{"formula": "Sn2S3Te", "case": "neutral Te vacancy in a sheet, 36-atom cell", "xc": "PBEsol", "calculated largest energy gap near the Fermi level [eV]": 0.546, "calculated energy separation between the highest filled and lowest empty states [eV]": 0.000}
{"formula": "ordered ZnS0.5Se0.375Te0.125", "sg": "Pmm2, #25", "case": "neutral selenium vacancy (VSe) (site 1 of 2), 32-atom cell", "xc": "HSE06", "calculated largest energy gap near the Fermi level [eV]": 1.970, "calculated energy separation between the highest filled and lowest empty states [eV]": 1.970}
{"formula": "Sn5O6", "sg": "P2_1/c, #14", "case": "nitrogen on the oxygen site (NO) (site 2 of 3), 1 in 24", "xc": "HSE06", "calculated largest energy gap near the Fermi level [eV]": 1.741, "calculated energy separation between the highest filled and lowest empty states [eV]": 0.000}
{"formula": "ordered AlTa0.5Nb0.5O4", "sg": "C2, #5", "case": "neutral oxygen vacancy (VO) (site 2 of 4), 24-atom cell", "xc": "DSH", "calculated largest energy gap near the Fermi level [eV]": 2.707, "calculated energy separation between the highest filled and lowest empty states [eV]": 2.349}
{"formula": "BeZnTe2", "sg": "P-4m2", "case": "neutral H interstitial, 32-atom cell", "xc": "CAM-B3LYP", "calculated largest energy gap near the Fermi level [eV]": 3.823, "calculated energy separation between the highest filled and lowest empty states [eV]": 3.823, "net spin magnetization integrated over the cell [μB]": 1, "maximum local spin moment [μB]": 0.170}
{"formula": "ThNF", "sg": "R-3m, #166", "case": "cerium on the thorium site (CeTh), 1 in 8", "xc": "HISS", "calculated largest energy gap near the Fermi level [eV]": 2.898, "calculated energy separation between the highest filled and lowest empty states [eV]": 2.898, "measured": "undoped ThNF (R-3m): band gap = 3.0 eV (approximate experimental value)"}
{"formula": "RbScGeBr6", "sg": "P312, #149", "case": "titanium on the scandium site (TiSc), 1 in 6", "xc": "HSE06", "remark": "doubtful", "calculated largest energy gap near the Fermi level [eV]": 2.536}
{"formula": "InAl5Sb6", "sg": "Pm, #6", "xc": "PBEsol", "calculated largest energy gap near the Fermi level [eV]": 0.975, "calculated energy separation between the highest filled and lowest empty states [eV]": 0.975}
{"formula": "GeSi5", "sg": "R3, #146", "case": "neutral antisite germanium on the silicon sublattice (GeSi) (site 6 of 6), 48-atom cell", "xc": "GFN1-xTB (tight binding)", "calculated largest energy gap near the Fermi level [eV]": 0.349, "calculated energy separation between the highest filled and lowest empty states [eV]": 0.349}
{"formula": "MgMn2Cl6", "sg": "C2/m", "case": "neutral Cl vacancy (next to 1 Mg and 2 Mn), 36-atom cell", "xc": "r²SCANh", "remark": "not the ground state", "calculated largest energy gap near the Fermi level [eV]": 3.629, "calculated energy separation between the highest filled and lowest empty states [eV]": 0.196, "net spin magnetization integrated over the cell [μB]": 39, "maximum local spin moment [μB]": 4.560}
{"formula": "ordered Cd0.2Hg0.8Te", "sg": "I-4, #82", "case": "bromine on the tellurium site (BrTe) (next to 4 Hg), 6.67% Br", "xc": "HSE06", "calculated largest energy gap near the Fermi level [eV]": 0.229, "calculated energy separation between the highest filled and lowest empty states [eV]": 0.000, "measured": "undoped Cd0.2Hg0.8Te (alloy, F-43m): band gap = 0.16 eV (298 K, optical absorption)"}
{"formula": "Li2BeSiTe4", "sg": "I-4, #82", "xc": "DSH", "calculated largest energy gap near the Fermi level [eV]": 2.444, "calculated energy separation between the highest filled and lowest empty states [eV]": 2.444}
{"formula": "YSeF", "sg": "P63/mmc", "case": "Te substituting for Se, 1 in 18", "xc": "HSE06", "calculated largest energy gap near the Fermi level [eV]": 2.649, "calculated energy separation between the highest filled and lowest empty states [eV]": 2.649}
{"formula": "ordered Y3Ta0.5Nb0.5O7", "sg": "C2/m, #12", "case": "neutral niobium self-interstitial (Nb_{i}), 44-atom cell", "xc": "HSE06", "calculated largest energy gap near the Fermi level [eV]": 2.409, "calculated energy separation between the highest filled and lowest empty states [eV]": 1.928, "net spin magnetization integrated over the cell [μB]": 1, "maximum local spin moment [μB]": 0.500}
{"formula": "angelellite (Fe4As2O11)", "sg": "P-1", "case": "neutral O vacancy (site 2 of 6), 34-atom cell", "xc": "HISS", "remark": "not the ground state", "calculated largest energy gap near the Fermi level [eV]": 3.189, "calculated energy separation between the highest filled and lowest empty states [eV]": 3.189, "net spin magnetization integrated over the cell [μB]": 40, "maximum local spin moment [μB]": 4.212}
{"formula": "Sb3AsSe6", "sg": "P2_1/m, #11", "xc": "HISS", "calculated largest energy gap near the Fermi level [eV]": 0.556, "calculated energy separation between the highest filled and lowest empty states [eV]": 0.556}
{"formula": "BaCaGeS4", "sg": "P2_1/m, #11", "case": "neutral calcium vacancy (VCa), 56-atom cell", "xc": "HSE06", "calculated largest energy gap near the Fermi level [eV]": 3.385}
{"formula": "CaAgTaS4", "sg": "Cmcm, #63", "case": "lanthanum on the calcium site (LaCa), 1 in 4", "xc": "HSE06", "calculated largest energy gap near the Fermi level [eV]": 2.591, "calculated energy separation between the highest filled and lowest empty states [eV]": 0.000}
{"formula": "ordered Ba0.5Sr0.5Al2O4", "sg": "P-31m, #162", "case": "neutral aluminum vacancy (VAl), 42-atom cell", "xc": "DD-r²SCANH", "remark": "doubtful", "calculated largest energy gap near the Fermi level [eV]": 2.976}
{"formula": "Sc2GeO5", "sg": "C2/c, #15", "case": "neutral oxygen vacancy (VO) (site 7 of 8), 48-atom cell", "xc": "r²SCAN", "calculated largest energy gap near the Fermi level [eV]": 3.262, "calculated energy separation between the highest filled and lowest empty states [eV]": 1.530}
{"formula": "GaAl6P4As3", "sg": "Imm2, #44", "case": "germanium on the phosphorus site (GeP) (site 2 of 2), 1 in 8", "xc": "HSE06", "calculated largest energy gap near the Fermi level [eV]": 1.339, "calculated energy separation between the highest filled and lowest empty states [eV]": 0.000}
{"formula": "delafossite CuInO2", "sg": "R-3m", "case": "Au substituting for In, 1 in 7", "xc": "LDA+U", "calculated largest energy gap near the Fermi level [eV]": 0.358, "calculated energy separation between the highest filled and lowest empty states [eV]": 0.358}
{"formula": "Al4NP3", "sg": "Cm, #8", "case": "germanium on the aluminum site (GeAl) (site 3 of 4), 1 in 16", "xc": "r²SCAN", "calculated largest energy gap near the Fermi level [eV]": 0.838, "calculated energy separation between the highest filled and lowest empty states [eV]": 0.000}
{"formula": "alpha-Ga2O3", "case": "nickel on the gallium site (NiGa), 1 in 28", "xc": "DD-PBE0", "remark": "doubtful: the run may have ended in a false, metastable or unconverged electronic or spin state", "calculated largest energy gap near the Fermi level [eV]": 3.434, "calculated energy separation between the highest filled and lowest empty states [eV]": 0.000, "net spin magnetization integrated over the cell [μB]": 1, "maximum local spin moment [μB]": 1.272, "measured": "undoped Ga2O3 (α, corundum, R-3c): band gap = 5.1 eV"}
{"formula": "Fr2LiInCl6", "sg": "Fm-3m, #225", "case": "neutral interstitial krypton atom (Kr_{i}), 40-atom cell", "xc": "DD-r²SCANH", "calculated largest energy gap near the Fermi level [eV]": 5.586, "calculated energy separation between the highest filled and lowest empty states [eV]": 5.586}
{"formula": "ordered Sn0.5Ge0.5O2", "sg": "Cmmm, #65", "xc": "r²SCAN0", "calculated largest energy gap near the Fermi level [eV]": 4.214, "calculated energy separation between the highest filled and lowest empty states [eV]": 4.214}
{"formula": "ZnBiInS4", "sg": "Imma, #74", "case": "neutral indium vacancy (VIn), 28-atom cell", "xc": "HSE06", "calculated largest energy gap near the Fermi level [eV]": 1.437, "calculated energy separation between the highest filled and lowest empty states [eV]": 0.000}
{"formula": "AuBiOSe", "sg": "P2_1, #4", "case": "arsenic on the selenium site (AsSe) (site 1 of 2), 1 in 8", "xc": "SCAN+rVV10", "calculated largest energy gap near the Fermi level [eV]": 0.214, "calculated energy separation between the highest filled and lowest empty states [eV]": 0.000}
{"formula": "Cd5Hg2Se7", "sg": "P1, #1", "case": "neutral mercury self-interstitial (Hg_{i}), 28-atom cell", "xc": "ωB97X", "calculated largest energy gap near the Fermi level [eV]": 4.261, "calculated energy separation between the highest filled and lowest empty states [eV]": 4.261}
{"formula": "CsSrBiBr6", "sg": "P312, #149", "xc": "LDA", "remark": "doubtful: it relaxed to a cell whose proportions differ from the given one's by over 8%", "calculated largest energy gap near the Fermi level [eV]": 3.175, "calculated energy separation between the highest filled and lowest empty states [eV]": 3.175}
{"formula": "RuAsSe", "sg": "P2_1/c, #14", "case": "bromine on the selenium site (BrSe), 1 in 12", "xc": "PBEsol0", "calculated largest energy gap near the Fermi level [eV]": 1.408, "calculated energy separation between the highest filled and lowest empty states [eV]": 1.408, "net spin magnetization integrated over the cell [μB]": 1, "maximum local spin moment [μB]": 0.378}
{"formula": "La2SnI2", "sg": "R-3m, #166", "case": "strontium on the lanthanum site (SrLa), 1 in 14", "xc": "LDA", "calculated largest energy gap near the Fermi level [eV]": 0.228, "calculated energy separation between the highest filled and lowest empty states [eV]": 0.000}